First-principles data

When Ca2Fe(BO3)2 (P-1, triclinic) is calculated with r²SCAN+U, the K/G is 2.99, the longitudinal sound velocity is 6.77 km s⁻¹, the sound velocity v_T (shear mode) is 3.26 km s⁻¹, the average speed of sound is 3.66 km s⁻¹, the Debye temperature T_D is 496 K and the minimum lattice thermal conductivity is 1.5 W/m·K.
When Pd8BiP2 (C2/m, monoclinic) is calculated with r²SCAN (remark: metallic, and in good metals electrons carry most of the heat), the K/G is 4.24, the longitudinal sound velocity is 4.30 km s⁻¹, the sound velocity v_T (shear mode) is 1.82 km s⁻¹, the average speed of sound is 2.06 km s⁻¹, the Debye temperature T_D is 244 K and the minimum lattice thermal conductivity is 0.70 W/m·K.
When BaCo2(P2O7)2 (P-1) is calculated with r²SCAN+U, the K/G is 1.56, the longitudinal sound velocity is 5.43 km s⁻¹, the sound velocity v_T (shear mode) is 3.19 km s⁻¹, the average speed of sound is 3.53 km s⁻¹, the Debye temperature T_D is 444 K and the minimum lattice thermal conductivity is 1.2 W/m·K.
We ran r²SCAN on Zr6RhZn5 (Immm, orthorhombic) (remark: metallic, and in good metals electrons carry most of the heat) and found that its K/G is 3.04, its longitudinal sound velocity is 4.87 km s⁻¹, its sound velocity v_T (shear mode) is 2.33 km s⁻¹, its average speed of sound is 2.62 km s⁻¹, its Debye temperature T_D is 296 K and its minimum lattice thermal conductivity is 0.76 W/m·K.
When Sc6Zn5Al (Cmmm, orthorhombic) is calculated with r²SCAN (remark: metallic, and in good metals electrons carry most of the heat), the K/G is 1.61, the longitudinal sound velocity is 5.68 km s⁻¹, the sound velocity v_T (shear mode) is 3.31 km s⁻¹, the average speed of sound is 3.67 km s⁻¹, the Debye temperature T_D is 412 K and the minimum lattice thermal conductivity is 0.97 W/m·K.
We ran r²SCAN on MoPd4Pt (P2/m, monoclinic) (remark: metallic, and in good metals electrons carry most of the heat) and found that its K/G is 2.77, its longitudinal sound velocity is 4.93 km s⁻¹, its sound velocity v_T (shear mode) is 2.43 km s⁻¹, its average speed of sound is 2.73 km s⁻¹, its Debye temperature T_D is 330 K and its minimum lattice thermal conductivity is 0.90 W/m·K.
When TaWO4 (Cmmm, orthorhombic) is calculated with r²SCAN+U, the K/G is 3.02, the longitudinal sound velocity is 5.86 km s⁻¹, the sound velocity v_T (shear mode) is 2.81 km s⁻¹, the average speed of sound is 3.16 km s⁻¹, the Debye temperature T_D is 410 K and the minimum lattice thermal conductivity is 1.2 W/m·K.
When NbCoAs (Pnma) is calculated with r²SCAN (remark: metallic, and in good metals electrons carry most of the heat), the K/G is 2.20, the longitudinal sound velocity is 6.16 km s⁻¹, the sound velocity v_T (shear mode) is 3.28 km s⁻¹, the average speed of sound is 3.66 km s⁻¹, the Debye temperature T_D is 453 K and the minimum lattice thermal conductivity is 1.2 W/m·K.
When Mg2InGa8 (P4/mmm, tetragonal) is calculated with r²SCAN (remark: metallic, and in good metals electrons carry most of the heat), the K/G is 3.91, the longitudinal sound velocity is 3.59 km s⁻¹, the sound velocity v_T (shear mode) is 1.57 km s⁻¹, the average speed of sound is 1.77 km s⁻¹, the Debye temperature T_D is 197 K and the minimum lattice thermal conductivity is 0.52 W/m·K.
When K2CeAg2Se4 (C2/m, monoclinic) is calculated with r²SCAN+rVV10, the K/G is 1.91, the longitudinal sound velocity is 3.40 km s⁻¹, the sound velocity v_T (shear mode) is 1.89 km s⁻¹, the average speed of sound is 2.10 km s⁻¹, the Debye temperature T_D is 210 K and the minimum lattice thermal conductivity is 0.45 W/m·K.
Experimentally, AlO(OH) (Pmn21) has a longitudinal speed of sound of 10.04 km/s (single crystal, 295 K, Brillouin scattering) and a transverse speed of sound of 6.41 km/s (single crystal, 295 K, Brillouin scattering). When diaspore (aluminum oxide hydroxide) (Pnma, orthorhombic) is calculated with r²SCAN, the K/G is 1.27, the longitudinal sound velocity is 9.67 km s⁻¹, the sound velocity v_T (shear mode) is 5.99 km s⁻¹, the average speed of sound is 6.60 km s⁻¹, the Debye temperature T_D is 1011 K and the minimum lattice thermal conductivity is 3.2 W/m·K.
When Sr2RhIr3Sn4 (P-4m2, tetragonal) is calculated with r²SCAN (remark: metallic, and in good metals electrons carry most of the heat), the K/G is 3.51, the longitudinal sound velocity is 3.95 km s⁻¹, the sound velocity v_T (shear mode) is 1.79 km s⁻¹, the average speed of sound is 2.02 km s⁻¹, the Debye temperature T_D is 214 K and the minimum lattice thermal conductivity is 0.53 W/m·K.